At the r2SCAN+SOC level, the neutral $\mathrm{Pd_{i}}$ defect in In2 Pd1 (I4/mcm, No. 140) (In-rich case, periodic cell with 24 atoms) (remark: doubtful: it includes the strain energy of another functional's geometry) shows a defect formation energy of 1.59 eV. According to LDA, Ba2 Cu1 Pt1 Zn6 (R$\bar{3}$m, No. 166) has a volume per atom of 20.2 A^3/atom. According to r2SCAN, the $\mathrm{Zn_{Ru}}$ defect in CsCl-type RuSi (Pm$\bar{3}$m, No. 221) (1 out of 16) has a N(E) within ~0.4 eV of E$_F$ of 0.202 states/eV per atom. At the N12 level, Ba8 Bi5 Se1 (I$\bar{4}$, No. 82) shows a N(E) within ~0.4 eV of E$_F$ of 0.671 states/eV per atom. According to r2SCAN, the neutral $\mathrm{V_{Te}}$ defect (site 1 of 4) in Hf1 Se2 Te2 Zr1 (Pm, No. 6) (24 atoms per supercell, pure elements as reference) (remark: doubtful: it includes the strain energy of another functional's geometry) has a defect formation energy of 3.13 eV. According to LDA, C2 V3 (P4/mbm, No. 127) has a N(E) within ~0.4 eV of E$_F$ of 0.501 states/eV per atom. At the HISS level, a (100) slab of Co2 Si2 Y1 (I4/mmm, No. 139) (5.7 Å thick film) (remark: doubtful: it includes the strain energy of another functional's geometry) shows a surface energy γ of 2.66 J m⁻². According to vdW-DF-cx, TaMoS3Te (P2/m) has a N(E) within ~0.4 eV of E$_F$ of 0.479 states/eV per atom. At the r2SCAN level, the $\mathrm{Mg_{Ca}}$ defect in Ca1 O4 Te1 (P2/c, No. 13) (1 out of 8) shows a unit cell dimension a of 5.133 Å, a cell parameter along the b axis of 5.792 Å, a lattice constant c of 5.215 Å, a mean distance between the dopant and its 6 nearest neighbours of 2.193 Å and a relative variation of the volume per atom of -2.040 %. At the rev-vdW-DF2 level, a (11$\bar{2}$0) slab of ordered In$_{0.5}$Ga$_{0.5}$P (P3m1, No. 156) (4.0 Å thick film) (remark: doubtful: it includes the strain energy of another functional's geometry) shows a surface energy γ of 0.61 J m⁻². According to PET-OMat-S (machine-learned potential), the neutral $\mathrm{V_{Zn}}$ defect (site 1 of 2) in Cd3 S1 Se4 Zn2 (Cm, No. 8) (30 atoms per supercell, pure elements as reference) has a defect formation energy of 3.04 eV. At the optB88-vdW level, the $\mathrm{Pb_{Mo}}$ defect (next to 6 Mo and 2 Ta) in Mo8 Ta1 (I4/mmm, No. 139) (1 out of 24) shows a N(E) within ~0.4 eV of E$_F$ of 0.629 states/eV per atom. At the r2SCAN level, the (111) surface of Te (Pm-3m) (10.9 Å film) shows an average nearest-neighbor distance of 3.100 Å, a slab thickness between the outermost nuclei of 9.492 Å and a minimum interatomic distance of 3.099 Å. At the mBEEF level, the $\mathrm{Ta_{W}}$ defect (next to 5 S and 1 Te) in a sheet of ordered WS$_{1.5}$Te$_{0.5}$ (1 out of 12) (remark: doubtful: it includes the strain energy of another functional's geometry) shows an energy of substitution of -0.71 eV. According to PBEsol, MgGa2Al2 (I4/mmm) has a volume per atom of 18.6 A^3/atom. According to r2SCAN0, a neutral S-on-Se antisite (site 3 of 3) in ZrPtSSe3 (Pm) (24-atom cell) has a calculated max. energy gap near E$_F$ of 1.607 eV and a calculated energy gap between occupied and unoccupied states of 1.607 eV. According to PBEsol, the $\mathrm{Fe_{Zn}}$ defect in cubic ZnO$_2$ (12.5% Fe doping) has a total spin magnetic moment of the cell of 4 μ_B and a largest atomic spin magnetic moment of 3.416 μ_B. At the rVV10 level, the neutral $\mathrm{V_{Hf}}$ defect in Hf1 S3 Se3 Sn2 (R3, No. 146) (36-atom simulation cell) (remark: doubtful: the moment doesn't fit the electron count, so bands are partly filled on this k-mesh) shows a total spin magnetic moment of the cell of 2.962 μ_B and a largest atomic spin magnetic moment of 0.444 μ_B. According to HSE03, a (010) slab of Cd2 Se1 Te2 Zn1 (Cm, No. 8) (8.8 Å thick film) has a CBM depth below vacuum of 3.68 eV. According to r2SCAN, Cu substituting for Zn (6-fold site) in Ca3PtZn8 (R-3m) (1 in 32) has an energy of substitution of 0.14 eV. At the r2SCAN level, modified-fluorite RuO$_2$ shows a N(E) within ~0.4 eV of E$_F$ of 0.511 states/eV per atom. According to PET-MAD-S 1.6 (machine-learned potential), B1 YTe has a polycrystalline P-wave velocity of 3.682 km s⁻¹, a polycrystalline shear wave velocity of 1.652 km s⁻¹ and a Debye temperature derived from elastic moduli of 180.3 K. At the PET-MAD-S 1.6+D3(BJ) (machine-learned potential) level, Cu1 La1 S1 Te1 (P2$_1$/c, No. 14) shows a volume per atom of 23.2 A^3/atom. In experiments on it, the volume is 23.46 Å³/atom (153 K, diffraction). At the r2SCAN level, the $\mathrm{Ga_{Ge}}$ defect (next to 4 Ir and 5 Ni) in Ge2 Ir1 Ni3 (Pmc2$_1$, No. 26) (1 out of 8) shows an energy of substitution of -0.24 eV.